Computed values

| formula | symmetry | method | result | expt. |
|---|---|---|---|---|
| CeK2TbTe4 | #10 | r2SCAN+rVV10 | formation energy -1.66 eV per atom | - |
| Ca3Mg4 | #176 | r2SCAN | states at the Fermi level 0.76 per eV per atom | - |
| Ag2Cu | #139 | r2SCAN | reflectance (450 nm) 60 %; reflectance (550 nm) 81 %; reflectance (633 nm) 92 %; reflectance (650 nm) 93 % | - |
| K4YU3S8 | R-3m | r2SCAN+rVV10 | electrons per atom (filled shells, K 3p) 6.0; band centre from the Fermi level (filled shells, K 3p) -15.19 eV; electrons per atom (filled shells, Y 4d) 1.7; electrons per atom (filled shells, U 6d) 2.1; electrons per atom (filled shells, U 5f) 3.1; band centre from the Fermi level (filled shells, U 5f) -0.62 eV | - |
| La2AuGa7 | P4mm | r2SCAN | nearest neighbours (Ga–Ga) 2.47 Å; nearest neighbours (Au–Ga) 2.51 Å; nearest neighbours (La–Ga) 3.33 Å | - |
| defect stannite In2Se4Zn | - | r2SCAN+rVV10 | volume 26.9 Å³ per atom | In2Se4Zn (I-4): volume 26.60 Å³/atom (diffraction) |
| C2H12N6O8S2Zn | I-42d | r2SCAN+rVV10 | electrons per atom (filled shells, Zn 3d) 9.9; band centre from the valence band top (filled shells, Zn 3d) -4.29 eV; electrons per atom (filled shells, C 2p) 1.8; band centre from the valence band top (filled shells, C 2p) -5.88 eV; electrons per atom (filled shells, O 2p) 4.9; band centre from the valence band top (filled shells, O 2p) -3.00 eV | - |
| Au5CuMg4 | #123 | r2SCAN | absorption of a small sphere in water (400 to 700 nm) 12 μm²/μm³; absorption of a small sphere in water (700 to 1350 nm) 1.9 μm²/μm³ | - |
| ScCu9Ga2 | R-3m | r2SCAN | width of hyperbolic range 0.00 eV; mean interband ε2 from 800 to 2500 nm 54 | - |
| AgAuTi4 | #123 | r2SCAN | resistivity times mean free path along worst axis 18.5 ×10⁻¹⁶ Ω m² | - |
| Mg2ZnF6 | P-3m1 | r2SCAN | volume 11.2 Å³ per atom | - |
| La2Cu3Zn5 | P-4m2 | r2SCAN | field gradient Vzz (La) 3.49 ×10²¹ V/m²; field gradient's asymmetry (La) 0.49; quadrupole coupling size (La) 17.4 MHz; highest NQR line (La) 3.63 MHz | - |
| Co2InNb | #123 | r2SCAN | volume 15.0 Å³ per atom | - |
| Ba3P14 | P21/c | r2SCAN | mean Bader charge (Ba) 1.47 e; mean Bader charge (P) -0.32 e | - |
| Ge3Sc2Zn6 | #189 | r2SCAN | mean Bader basin volume (Sc) 12.7 Å³; mean Bader basin volume (Zn) 15.0 Å³; mean Bader basin volume (Ge) 23.0 Å³ | - |
| Mg3Pd2Sn | #123 | r2SCAN | interband ε2 (3 eV) 7.5; interband ε2 (5 eV) 3.8 | - |